Computed values

formula; space group; case; measured; functional; remark; computed least direct gap [eV]
monoclinic LiN3 (lithium azide); C2/m; -; -; DFT-HSE06; -; 5.60
δ-cesium tin iodide; -; at the r2SCAN+rVV10 geometry; -; PBE0; -; 3.40
tetragonal Cs2Hg6S7; P4_2nm; -; band gap = 1.65 eV; B3LYP; -; 1.56
Cs2ZnSn3Se8; P212121; on the r2SCAN+rVV10 structure; band gap = 2.12 eV (orthorhombic); LC-ωPBE; -; 6.57
tetragonal bismuth oxyiodide; -; -; smallest direct gap = 1.94 eV (298 K, optical absorption); DFT-HSE06; it relaxed far from the starting structure; 2.76
rocksalt lithium chloride; Fm-3m; -; band gap = 9.4 eV (NaCl structure); DFT-r2SCAN; -; 7.29
Ce3Ga3Ge2O10S3; P-62c; -; -; HSEsol; -; 2.87
forsterite (magnesium orthosilicate); Pnma; structure from r2SCAN relaxation; band gap = 8.4 eV (forsterite, single crystal); DFT-HSE06; -; 6.69
SnP2S6; R3; -; -; vdW-DF2; -; 0.97
BaZnP2O7; P-1; -; -; r²SCANh; -; 6.26
double perovskite Ba2YbTaO6; -; -; -; HSEsol; -; 5.01
NaCl-type barium sulfide; -; at the r2SCAN+rVV10 geometry; smallest direct gap = 3.94 eV (NaCl type, single crystal, 2 K, direct gap at X point); G₀W₀@PBE; -; 3.80
cubic Li2O (lithium oxide); Fm-3m; structure from r2SCAN relaxation; -; QSGW with the vertex; -; 9.56
empressite (AgTe); -; at the r2SCAN+rVV10 geometry; band gap = 0.73 eV (orthorhombic); CAM-B3LYP; -; 3.07
orthorhombic Cs2MgSn3Se8; P2_12_12_1; -; band gap = 1.92 eV (orthorhombic); PBE+D3; -; 1.17
CsDyCdSe3; Cmcm; on the r2SCAN+rVV10 structure; band gap = 2.51 eV (single crystal, (001) face); G₀W₀@PBE; 4f levels left out; 3.42
beta-silver telluride; P2_1/c; -; -; r²SCANh; -; 0.22
cubic silver phosphate; -; -; -; MS2; -; 0.38
ZrSiO4; I41/amd; on the r2SCAN structure; -; DD-RSH-CAM with spin-orbit coupling; -; 8.35
trigonal RbAg2SbS4; P3_221; at the r2SCAN+rVV10 geometry; -; r²SCANh; -; 1.79
monoclinic Zn2P2S6 (zinc phosphorus trisulfide); C2/m; -; -; LAK; -; 3.14
orthorhombic Cs2HgSe2; Pbam; at the r2SCAN+rVV10 geometry; optical gap = 2.9 eV (powder, diffuse reflectance onset); PBE0; -; 3.57
orthorhombic CsSmCdSe3; Cmcm; at the r2SCAN+rVV10 geometry; band gap = 2.47 eV (single crystal, (010) face); LAK; 4f levels left out; 2.86
α-zinc phosphide; -; structure from r2SCAN relaxation; band gap = 1.5 eV; G₀W₀@HSE06; -; 1.42
vacancy-ordered double perovskite cesium tellurium bromide; -; -; -; r²SCAN+rVV10; -; 2.38
LiZnP; F-43m; on the r2SCAN structure; -; QSGW; -; 2.95
orthorhombic Ba3ThSe7; Imm2; at the r2SCAN+rVV10 geometry; -; PBE0; -; 2.47
cubic boron arsenide; F-43m; -; smallest direct gap = 4.12 eV (298 K, ellipsometry); HSEsol; -; 4.11
chalcopyrite magnesium silicon phosphide; I-42d; structure from r2SCAN relaxation; band gap = 2.34 eV (chalcopyrite, UV-vis-NIR transmittance); mBJ; -; 2.11
pyrophanite (MnTiO3); R-3; -; -; HSEsol; -; 3.61
triclinic BaPd(IO3)4; P1; structure from r2SCAN relaxation; band gap = 1.97 eV (UV-vis diffuse reflectance); G₀W₀@HSE06; -; 4.96
trigonal Cs3Sb2Br9 (cesium antimony bromide); P-3m1; at the r2SCAN+rVV10 geometry; optical gap = 2.3 eV (powder); G₀W₀@HSE06; -; 3.36